Computed values

Compound  Symmetry  Case  Functional  Remark  Result  observed
Ga2Al3P5  I-4m2  -  DFT-PBEsol  -  lowest ω_opt(Γ) (< 0 if imaginary) 87.34 1/cm  -
CaAl2SnO6 (calcium aluminum tin oxide)  R3  -  WC  doubtful: it includes the strain energy of another functional's geometry  formation energy from the elements -2.7 eV per atom  -
AgNCO  P2_1/m  biaxially strained by +2% in the (001) plane, cell otherwise fixed  rVV10  without LO-TO splitting  ω_max(Γ) 2148 1/cm  unstrained AgNCO (P21/m): highest zone-centre phonon 2152 cm⁻¹ (powder, FT-IR absorption)
BePb2SSe2  P-3m1  -  TM  -  density of states N(E) averaged over approximately EF ± 0.2 eV 0.085 states/eV per atom  -
intermetallic Pd2Ag2Ga  Fmmm  -  DFT (LDA)  -  theoretical bandgap 0.0 eV  -
CrB-type TaB  -  -  r2SCAN+D3(BJ)  -  density of states N(E) averaged over approximately EF ± 0.2 eV 0.199 states/eV per atom; average electron speed at the Fermi level 6.829 10⁵ m/s; ħω_p (directional average) 5.170 eV; ρ × λ (directional average) 14.45 10⁻¹⁶ Ω m²  -
Ta3Pd2Zn  P4mm  on the lattice of Zr3Pd2Zn  DFT-PBEsol  -  ρ0λ along c 47.35 10⁻¹⁶ Ω m²  -
InGaPSb  R3m  uniaxial [0001] strain of +3.6%  DFT-PBEsol  -  density of states N(E) averaged over approximately EF ± 0.2 eV 0.116 states/eV per atom; energy relative to the unstrained structure 9.969 meV/atom; longitudinal stress in uniaxial tension (+) or compression (−) 3.172 GPa  -
Ta3MoN2 (tantalum molybdenum nitride)  P3m1  -  DFT-PBEsol  -  c33 452.7 GPa; c44 114.7 GPa; ħω_p (directional average) 5.314 eV; free-carrier plasma energy in the ab plane 5.363 eV; Drude plasma frequency for light polarized along c 5.216 eV; ρ × λ (directional average) 9.581 10⁻¹⁶ Ω m²  -
MgZnSn2As4 (magnesium zinc tin arsenide)  I-4  -  HSE12s+SOC  -  reciprocal of the direction-averaged inverse hole effective mass 0.151 m_e  -
K2Ta2SeS3  P3m1  -  DFT-PBEsol  doubtful  low-frequency dielectric constant 12  -
NaO2Cl  C2/c  -  MACE-MPA-0 (machine-learned potential)  -  formation energy from the elements -0.8 eV per atom  formation enthalpy -307 kJ/mol (298.15 K)
intermetallic NbTiMo4  Cmm2  -  DFT-HSE06  -  density of states N(E) averaged over approximately EF ± 0.2 eV 0.626 states/eV per atom  -
intermetallic InAuSn  F-43m  -  HSEsol  without LO-TO splitting  ω_max(Γ) 120 1/cm  -
SiO2  Ibam  -  HISS  -  theoretical bandgap 8.6 eV  SiO2 (phase not stated): band gap 9.0 eV (300 K)
In2PAs  P3m1  -  DFT-PBEsol  without LO-TO splitting  ω_max(Γ) 302 1/cm  -
MgZn5O6 (magnesium zinc oxide)  P31m  -  DFT-HSE06  -  theoretical bandgap 2.8 eV  -
TiO2 (titanium oxide)  I4/mmm  -  DFT-PBEsol  without LO-TO splitting  ω_max(Γ) 992 1/cm  TiO2 (rutile, P42/mnm): highest zone-centre phonon 826 cm⁻¹ (B2g, highest Raman-active mode)
intermetallic HfNi6Al  P-6m2  -  HSE12  -  volume per atom 12 Å³ per atom  -
Al3In3P4As2  P3m1  -  DFT-PBEsol  -  bulk modulus 71 GPa  -
Cd3N2 (cadmium nitride)  C2/m  -  DFT-PBEsol  -  density of states N(E) averaged over approximately EF ± 0.4 eV 0.089 states/eV per atom  -
HfMoCN  P-6  -  BEEF-vdW  -  density of states N(E) averaged over approximately EF ± 0.4 eV 0.454 states/eV per atom  -
Si2GeSn  Cm  uniaxial [010] strain of -1.5%  GFN1-xTB (tight binding)  without LO-TO splitting  ω_max(Γ) 476 1/cm  -
Ge6S5Se  P-3m1  -  DFT-r2SCAN  -  formation energy from the elements -0.2 eV per atom  -